Ge₃Si₇W₅ in Fmm2 | GGA-PBE | D(E) averaged from about 0.4 eV below to about 0.4 eV above EF: 0.177 states/eV per atom
PbCdSnTe₃ (lead cadmium tin telluride) in Cm | GGA-PBEsol | cell parameter a: 19.28 angstrom | b: 4.434 angstrom | cell length c: 8.800 angstrom | crystal density: 7.457 g/cm^3 | average nearest-neighbor distance ⟨dNN⟩: 3.076 angstrom | conventional unit cell angle β: 103.6 degrees
BaPb₃ intermetallic in R3̄m, -1.5% biaxial strain in the (0001) plane | r²SCAN | cell parameter a: 7.283 angstrom | cell length c: 26.33 angstrom | crystal density: 9.379 g/cm^3 | average nearest-neighbor distance ⟨dNN⟩: 3.365 angstrom | shortest Pb–neighbor distance in the first coordination shell: 3.154 angstrom | longest Pb bond length in the first coordination shell: 4.129 angstrom [measured: unstrained BaPb3 (Mg3In type, R-3m): density 9.62 g/cm³ (single crystal, X-ray density, single-crystal X-ray diffraction); unstrained BaPb3 (hR9, R-3m): a = 7.287, c = 25.77 Å]
BiFS₂Sr in P4/nmm | PBE+D3(BJ) (remark: without LO-TO splitting) | ω_max(Γ): 371 cm^-1
MoSeTe in P6₃mc | optB88-vdW (remark: without LO-TO splitting) | ω_max(Γ): 305 cm^-1
GeO₈SiTi₂ in Immm, +0.5% biaxial strain in the (001) plane | PET-MAD-S 1.6 (machine-learned potential) | average volume per atom: 9.6 Å³ per atom
MnFeNi₆ intermetallic in P4/mmm | LDA | cell parameter a: 3.453 angstrom | cell length c: 13.83 angstrom | crystal density: 9.323 g/cm^3 | average nearest-neighbor distance ⟨dNN⟩: 2.434 angstrom | shortest Fe–neighbor distance in the first coordination shell: 2.426 angstrom | longest Fe bond length in the first coordination shell: 2.443 angstrom
SrPbF₄ (strontium lead fluoride) in P4/mmm | GW (G0W0@PBE) | computed band gap: 6.59 eV
K2HgSiSe4 in I-4 | PBE+D3(BJ)+U (remark: doubtful) | harmonic average of the effective mass of holes over crystal directions: 2.147 m0
AlBP₂ in R3m | GGA-PBEsol | formation energy: -0.20 eV per atom
Al₂C₂Cd₃Si₃ in P6̄m2, at 3 GPa | LDA | D(E) averaged from about 0.2 eV below to about 0.2 eV above EF: 0.416 states/eV per atom
FeNi3 in Cmmm, on the lattice of PdNi3 | GGA-PBE | total magnetic moment per atom: 1.20 μ_B/atom [measured: unstrained FeNi3 (Cu3Au type, Pm-3m): saturation moment per atom 1.2 μB (ordered, approximate)]
Ni2AuAg in C2/m, spins alternating (010) planes | GGA-PBE | crystal density: 12.10 g/cm^3 | average nearest-neighbor distance ⟨dNN⟩: 2.685 angstrom
HfNbO₄ (hafnium niobium oxide) in R3̄m | GGA-PBEsol | D(E) averaged from about 0.2 eV below to about 0.2 eV above EF: 0.998 states/eV per atom
C₂SiTi in P3m1, -1% biaxial strain in the (0001) plane | GGA-PBE | cell parameter a: 3.217 angstrom | cell length c: 5.214 angstrom | crystal density: 3.554 g/cm^3 | average nearest-neighbor distance ⟨dNN⟩: 1.922 angstrom | shortest C–neighbor distance in the first coordination shell: 1.891 angstrom | longest C bond length in the first coordination shell: 2.122 angstrom
BrClCo, free-standing 2D crystal | GGA-PBEsol (remark: without LO-TO splitting) | ω_max(Γ): 250 cm^-1
Co₂Ag₃Ru intermetallic in P2/m | GGA-PBE | total magnetic moment per atom: 0.67 μ_B/atom
Sb4TeSe in P-3m1, +0.75% uniaxial strain along [0001] | GGA-PBEsol | average volume per atom: 28.8 Å³ per atom
orthorhombic perovskite O₃ScY | SevenNet-0 (machine-learned potential) | formation energy: -3.57 eV per atom
HgMn₃Te₄ (mercury manganese telluride) in P3̄m1, spins alternating (10-10) planes | LDA (remark: doubtful: it includes the strain energy of another functional's geometry) | energy difference ΔE with respect to the ferromagnetically initialised state: 26.65 meV per Mn atom
SnTaVS6, sheet | HSE | computed band gap: 0.00 eV
Li₂NbBiO₆ (lithium niobium bismuth oxide) in R3 | GGA-PBE | crystal density: 5.557 g/cm^3 | average nearest-neighbor distance ⟨dNN⟩: 2.031 angstrom | cell parameter a: 5.404 angstrom | cell length c: 14.60 angstrom | ⟨dNN⟩ (Bi site, 6-fold coordination): 2.155 angstrom
Li₂ScTa intermetallic in Pmm2 | vdW-DF2 (remark: doubtful: the average over energy may be far from the value at the Fermi level itself, and can even change the other way) | D(E) averaged from about 0.2 eV below to about 0.2 eV above EF: 0.916 states/eV per atom
Ca₆Cr₅O₁₅ (calcium chromium oxide) in P1 | r²SCAN | maximum atom-resolved spin moment: 2.690 μ_B
N₂OTi₂ in Cmc2₁ | GGA-PBE | computed band gap: 2.17 eV
TlPbI₃ (thallium lead iodide) in Cmcm | PET-MAD-S 1.6 (machine-learned potential) | average volume per atom: 42.2 Å³ per atom [measured: volume 40.81 Å³/atom (diffraction)]
CPbSiSn in R3m, on the lattice of GeSiCSn | rev-vdW-DF2 | average nearest-neighbor distance ⟨dNN⟩: 2.226 angstrom | average first-shell bond length around the Pb site: 2.754 angstrom
GeO₈SiZr₂ in I4̄ | PBE0@PBE | computed direct band gap: 7.125 eV
RhNi₂AgAl₄ intermetallic in P4/mmm | revTPSS (remark: doubtful: it includes the strain energy of another functional's geometry) | formation energy: -0.54 eV per atom
ErGa₃ intermetallic in Pm3̄m, at 10 GPa | AM05+U | D(E) averaged from about 0.2 eV below to about 0.2 eV above EF: 0.385 states/eV per atom | Fermi velocity averaged over the Fermi surface: 7.205 10⁵ m/s | spin polarisation in the vicinity of the Fermi level: -10.00 % | maximum atom-resolved spin moment: 2.973 μ_B
2H-WSe2 in P63/mmc, -1.5% uniaxial strain along [0001] | PBE+D3(BJ) | cell parameter a: 3.284 angstrom | cell length c: 12.60 angstrom | crystal density: 9.648 g/cm^3 | average nearest-neighbor distance ⟨dNN⟩: 2.534 angstrom | shortest W–neighbor distance in the first coordination shell: 2.534 angstrom | longest W bond length in the first coordination shell: 2.534 angstrom [measured: unstrained WSe2 (2H, P63/mmc): a = 3.286 Å; unstrained WSe2 (P63/mmc): density 9.2 g/cm³]
GeS₂Sn in Pmn2₁, +1.5% shear strain between [001] and [010] | HSE06@PBE | computed direct band gap: 1.566 eV